We ran DFT (PBE) on Mn substituting for Mg in Ba2MgInGe2 in Pmm2 (1 in 4) and found that its density of states within about 0.4 eV of the Fermi level is 0.478 states/eV per atom, its spin polarisation near the Fermi level is -11.45 %, its net spin moment of the cell is 3.567 μB and its largest spin moment on one atom is 3.955 μB.
When monoclinic ordered Cd0.25Hg0.75Se0.25S0.25Te0.5 in Cm, no. 8 is calculated with DFT (PBE), the volume is 32.6 Å³ per atom.
When cubic Te(111) in Pm-3m, no. 221 (14.5 Å thick layer) is calculated with MACE-MPA-0 (machine-learned potential), the surface energy is 0.27 J/m².
When monoclinic CdO7Si2Sn in C2, no. 5 is calculated with PBE+D3(BJ) (remark: doubtful: it includes the strain energy of another functional's geometry), the energy of formation is -2.17 eV per atom.
We ran MACE-MPA-0+D3(BJ) (machine-learned potential) on Al2AsPO8 in I-4 and found that its shear modulus (Hill average) is 19.61 GPa, its Young's modulus (Hill average) is 43.99 GPa, its elastic constant C11 is 37.60 GPa, its elastic constant C12 is -0.33 GPa, its elastic constant C13 is 14.39 GPa and its elastic constant C33 is 52.49 GPa.
When O substituting for F (O_F) in cubic perovskite F3KNi in Pm-3m, no. 221 (16.7% O substitution) is calculated with DFT (PBE) (remark: not the ground state; doubtful: the moment doesn't fit the electron count, so bands are partly filled on this k-mesh), the net spin moment of the cell is 3.71 μB and the largest spin moment on one atom is 1.365 μB.
We ran revPBE+D3 on K in Im-3m and found that its volume is 72.1 Å³ per atom. In the lab, it shows a volume of 72.23 Å³/atom (78 K, diffraction).
When Cd substituting for Sr (Cd_Sr) in calcite-type CO3Sr in R-3c, no. 167 (1 in every 8 substituted) is calculated with PBEsol+D3(BJ) (remark: doubtful: it includes the strain energy of another functional's geometry), the substitution energy is 4.95 eV.
When a 2D sheet of hexagonal InTe in P-6m2, no. 187 (3 ML) is calculated with DFT-LDA, the hole mass (harmonic mean over directions) is 0.892 m_e.
We ran LAK on Ca substituting for Lu (Ca_Lu) in trigonal GdLuO3 in P3m1, no. 156 (16.7% Ca substitution) and found that its net spin moment of the cell is 41 μB and its largest spin moment on one atom is 6.691 μB.
We ran DFT (PBEsol) on cubic Ag2O(111) in Pn-3m, no. 224 (13.6 Å thick layer) and found that its surface energy is 0.60 J/m².
When a neutral Zn vacancy in Ba2ZnWO6 in Fm-3m (40-atom cell) is calculated with r2SCAN meta-GGA, the largest spin moment on one atom is 0.168 μB.
When monoclinic Ge2MoRu in P21, no. 4 is calculated with PET-OMat-S (machine-learned potential), the volume is 15.1 Å³ per atom.
We ran r2SCAN meta-GGA on Ir(001) (15.3 Å thick layer) and found that its surface energy is 3.09 J/m².
When Sc4Fe3CoRh4 in P2/m is calculated with PET-OMat-S (machine-learned potential), the volume is 15.4 Å³ per atom.
When Nb substituting for Ti in TiAu2 in I4/mmm (1 in 9) is calculated with DFT (PBEsol), the density of states within about 0.4 eV of the Fermi level is 0.710 states/eV per atom, the spin polarisation near the Fermi level is 13.59 %, the net spin moment of the cell is 1.873 μB and the largest spin moment on one atom is 0.305 μB.